{"compound": "GeSe", "system": "2D sheet", "method": "hybrid DFT (HSE06)", "ionization energy [eV]": 4.48}
{"compound": "ZnMgO₂", "space_group": "R3̄m", "system": "-0.75% strain applied along the [0001] axis", "method": "rigid-ion Morse (force field)", "V/N [A^3/atom]": 9.2}
{"compound": "Co₃FeS₈", "space_group": "R3̄", "method": "DFT (PBE)", "remark": "doubtful: it includes the strain energy of another functional's geometry", "heat of formation [eV per atom]": -0.37}
{"compound": "CdHgTe2", "space_group": "R3m", "system": "-1.5% uniaxial strain along [1-100]", "method": "revTPSS", "remark": "doubtful: the gap is so narrow that the bands may be crossed or inverted", "calculated smallest valence-to-conduction band gap at the same k-point [eV]": 0.044}
{"compound": "Sn₆CuTi₁₀", "space_group": "P3̄1m", "system": "applied [11̄00]–[112̄0] shear of +1.5%", "method": "DFT (PBEsol)", "mean nearest-neighbor separation [Å]": 2.649, "shortest Sn–X distance (X in the first shell) [Å]": 2.732, "longest center-to-vertex distance in the Sn coordination polyhedron [Å]": 3.405}
{"compound": "SiGe", "space_group": "Imm2", "method": "PBE0", "calculated smallest valence-to-conduction band gap at the same k-point [eV]": 1.682}
{"compound": "cubic PbTiO3", "space_group": "Pm-3m", "system": "started as Pm-3m", "method": "PW91", "calculated smallest valence-to-conduction band gap at the same k-point [eV]": 1.656}
{"compound": "PdS₂", "space_group": "P3̄m1", "method": "SCAN", "D(E) averaged from about 0.2 eV below to about 0.2 eV above EF [states/eV per atom]": 0.261}
{"compound": "Fe2Pt2SnSb", "space_group": "R3m", "method": "DFT (PBEsol)", "heat of formation [eV per atom]": -0.09}
{"compound": "PbGeSb₂TeSe₄", "space_group": "Cm", "method": "DFT (r2SCAN)", "avg. NN distance at the Pb site (6 neighbors) [Å]": 3.072}
{"compound": "MoWSe₆", "space_group": "P4/mmm", "system": "pressure: 4 GPa", "method": "DFT (PBEsol)", "V/N [A^3/atom]": 27.9}
{"compound": "Ge5Si3", "space_group": "P3m1", "system": "+0.5% uniaxial strain along [11-20]", "method": "mBJ", "calculated smallest valence-to-conduction band gap at the same k-point [eV]": 0.827}
{"compound": "Sr2MgMoO6", "space_group": "I4/m", "system": "+2.4% uniaxial strain along [100], other dimensions held", "method": "r2SCAN+D3(BJ)", "calculated energy gap [eV]": 2.52, "measured": "unstrained Sr2MgMoO6 (I4/m): band gap 2.7 eV (powder, diffuse reflectance)"}
{"compound": "NbTaS₂Se₂", "space_group": "P3m1", "method": "vdW-DF2", "calculated energy gap [eV]": 0.00}
{"compound": "ZrSn3S8", "system": "sheet, -1.2% biaxial strain in its plane", "method": "DFT (r2SCAN)", "hole effective mass (harmonic mean over directions) [mₑ]": 0.379, "elastic strain energy [meV atom⁻¹]": 3.605, "average in-plane stress σ2D (+ tensile, − compressive) [N/m]": -1.198}
{"compound": "GaLaAs", "space_group": "I4̄m2", "system": "-2% (100) biaxial strain", "method": "DFT (PBEsol)", "D(E) averaged from about 0.2 eV below to about 0.2 eV above EF [states/eV per atom]": 0.329, "elastic strain energy [meV atom⁻¹]": 5.341, "mean biaxial stress (tension positive) [GPa]": -1.961}
{"compound": "GaPb3", "space_group": "P63/mmc", "system": "+3% biaxial strain in the (0001) plane, other dimensions held", "method": "SCAN", "remark": "doubtful", "elastic strain energy [meV atom⁻¹]": 15.10}
{"compound": "BiSBr", "space_group": "Pmmn", "method": "rev-vdW-DF2", "V/N [A^3/atom]": 30.6, "measured": "BiSBr (Pnma): volume 26.00 Å³/atom (diffraction)"}
{"compound": "FeSn3O2F10", "space_group": "C2/m", "method": "PBE+U", "heat of formation [eV per atom]": -2.53}
{"compound": "Li₆SbBi", "space_group": "R3̄m", "system": "+0.5% (0001) biaxial strain", "method": "DFT (r2SCAN)", "me* [mₑ]": 0.35}
{"compound": "Nb₇HfC₂N₆", "space_group": "Pmm2", "system": "-1.2% (100) biaxial strain", "method": "DFT (PBE)", "V/N [A^3/atom]": 10.8}
{"compound": "Ir₂Pb₂O₅", "space_group": "P4/mmm", "method": "DFT (PBEsol)", "heat of formation [eV per atom]": -0.61}
{"compound": "BiSbS₃", "system": "2D sheet", "method": "DFT (PBE)", "mean nearest-neighbor separation [Å]": 2.730, "geometric thickness (center to center of the outermost atoms) [Å]": 6.596, "unit cell dimension a [Å]": 3.990, "b-axis length [Å]": 6.920, "average S-site bond length (first coordination sphere) [Å]": 2.836}
{"compound": "GaInSe₂", "space_group": "R3m", "system": "+3% strain applied along the [11̄00] axis", "method": "DFT (LDA)", "elastic strain energy [meV atom⁻¹]": 5.036, "stress along the uniaxial loading direction (positive for tension) [GPa]": 2.050}
{"compound": "Ga₄NPAs₂", "space_group": "R3m", "method": "DFT (PBE)", "heat of formation [eV per atom]": -0.18}
{"compound": "MgCdSn2O6", "space_group": "R3", "method": "DFT (LDA)", "heat of formation [eV per atom]": -2.12}
{"compound": "CaBaF₂Cl₂", "space_group": "R3̄m", "method": "DFT (PBEsol)", "remark": "doubtful: it includes the strain energy of another functional's geometry", "heat of formation [eV per atom]": -2.93}
{"compound": "CuAu-ordered GaInSb₂", "method": "PET-MAD-S 1.6 (machine-learned potential)", "remark": "without LO-TO splitting", "top zone-centre optical mode [1/cm]": 203}
{"compound": "CuIr", "space_group": "R3̄m", "method": "DFT (r2SCAN)", "D(E) averaged from about 0.2 eV below to about 0.2 eV above EF [states/eV per atom]": 1.114, "mean carrier speed at the Fermi energy [10⁵ m/s]": 3.773}
{"compound": "ilmenite-type TiMnO₃", "method": "DFT (PBE)", "hole effective mass (harmonic mean over directions) [mₑ]": 2.477, "largest on-site spin moment [Bohr magnetons]": 4.330, "measured": "ordered moment 4.55 μB (I, for Mn, neutron diffraction)"}
{"compound": "Ba₂Cs", "space_group": "P6₃/mmc", "method": "PW91", "V/N [A^3/atom]": 66.0}
{"compound": "SnSSe", "system": "2D sheet, both in-plane lattice constants changed by +2%", "method": "DFT (PBEsol)", "ionization energy [eV]": 6.31}